DFT results

Compound, Space group, Case, lab value, Theory, Remark, Result
Hf1 S2 Ta1 Te2, P2/m, -, -, r²SCAN+D3(BJ), -, cell volume per atom 24.6 Å³/atom
Al1 Cd1 Ga3 Mg1 O8, R3m, -, -, SevenNet-0 (machine-learned potential), -, transverse sound velocity vt of the polycrystalline aggregate 3.302 km s⁻¹; Debye temperature from elastic constants 494.6 K
Al1 In1 S3, R32, -, -, MACE-MPA-0 (machine-learned potential), -, K0 83 GPa
NaLiSc2Te4, P4/mmm, -, -, PET-OMat-S (machine-learned potential), -, formation energy from the elements -1.04 eV atom⁻¹
fluorite CdF2 (111), -, film thickness 15.8 Å, "CdF2 (fluorite, Fm-3m): electron affinity 4 eV (single crystal, photoemission yield)", r2SCAN meta-GGA, -, E_vac − E_CBM 4.69 eV
Ir3 O8 Ru1, Cmmm, "F substituting for O (site 3 of 3), dopant: F, 12.5%", -, GGA-PBEsol, -, DOS within ~0.4 eV of EF 0.490 states/eV per atom
N1 Nb1 O1 (110), I4_1md, film thickness 7.0 Å, "N1 Nb1 O1 (P21/c): optical gap 2.1 eV (at an unstated temperature, on a film)", HSE06@PBE, -, theoretical band-gap energy 3.33 eV
Al4 As2 N1 P1, Cm, "Sb substituting for P, 1/4 substitution", -, GGA-PBEsol, -, theoretical E_gap (HOMO-LUMO) 0.000 eV
Ge1 Ni1 Si1 Zr1, Pm, "Sb substituting for Si (4-fold site), dopant: Sb, 25%", -, r2SCAN meta-GGA, -, DOS within ~0.4 eV of EF 0.507 states/eV per atom
CsCl-type RuSi, -, -, RuSi (phase not stated): formation enthalpy -84.5 kJ/mol (298 K), GGA-PBE, doubtful: it includes the strain energy of another functional's geometry, formation energy from the elements -0.60 eV atom⁻¹
M-YTaO4 (010), -, film thickness 16.6 Å, -, PBE0@PBE, -, E_vac − E_CBM 2.54 eV
Ge1 S1 Se1, -, two-dimensional (2D) nanosheet, -, HSE06 hybrid DFT, doubtful, E_vac − E_CBM 5.78 eV
Ga1 In1 O4 Zn1 (11-20), R3m, film thickness 5.0 Å, -, GGA-PBEsol, "doubtful: the cells may differ in a second way, such as a distortion that only some of them made, so their differences needn't come from the stated change", E_vac − E_CBM 4.74 eV
Au1 Li3, Fm-3m, "neutral vacant Li site (next to 8 Li), Au-rich environment, 32 atoms per supercell", -, PBE+D3, doubtful: it includes the strain energy of another functional's geometry, defect formation energy 0.07 eV
As2 Mo1 P2 W1, Cm, "Te substituting for As (5-fold site), dopant: Te, 12.5%", -, r2SCAN meta-GGA, -, DOS within ~0.4 eV of EF 0.240 states/eV per atom
SnSi5C6, P3m1, "neutral Si-on-Sn antisite, 48-atom cell, from the pure elements", -, revPBE, doubtful: it includes the strain energy of another functional's geometry, defect formation energy -3.76 eV
fcc ScH2, -, -, -, GGA-PBE, -, DOS within ~0.4 eV of EF 0.243 states/eV per atom
K3 Pd6 Rb1 Te8, C2, -, -, HSE06@PBE, -, theoretical band-gap energy 0.90 eV
Cu2Sb-type MnAlGe, P4/nmm, -, "ordered moment 1.7 μB (Cu2Sb type, for Mn, M(I) site)", GGA-PBEsol, -, DOS within ~0.2 eV of EF 0.576 states/eV per atom; spin polarization near the Fermi level -46.87 %; max. atomic spin moment ms 1.784 Bohr magnetons
Bi3 Pt2, P6_3/mmc, -, -, r2SCAN meta-GGA, -, DOS within ~0.4 eV of EF 0.475 states/eV per atom
IrPd, R-3m, "(11-20) surface, 5.4 Å film", -, GGA-PBEsol, -, WF 5.17 eV
Cd5 S3 Te2, I-4m2, -, -, Stillinger-Weber (force field), -, K0 51 GPa
Si3CGe2, Cm, -, -, GGA-PBE, -, DOS within ~0.4 eV of EF 0.140 states/eV per atom
As2 Ga3 P1 (10-10), P6_3mc, film thickness 6.8 Å, -, HSE06@PBE, -, theoretical band-gap energy 1.82 eV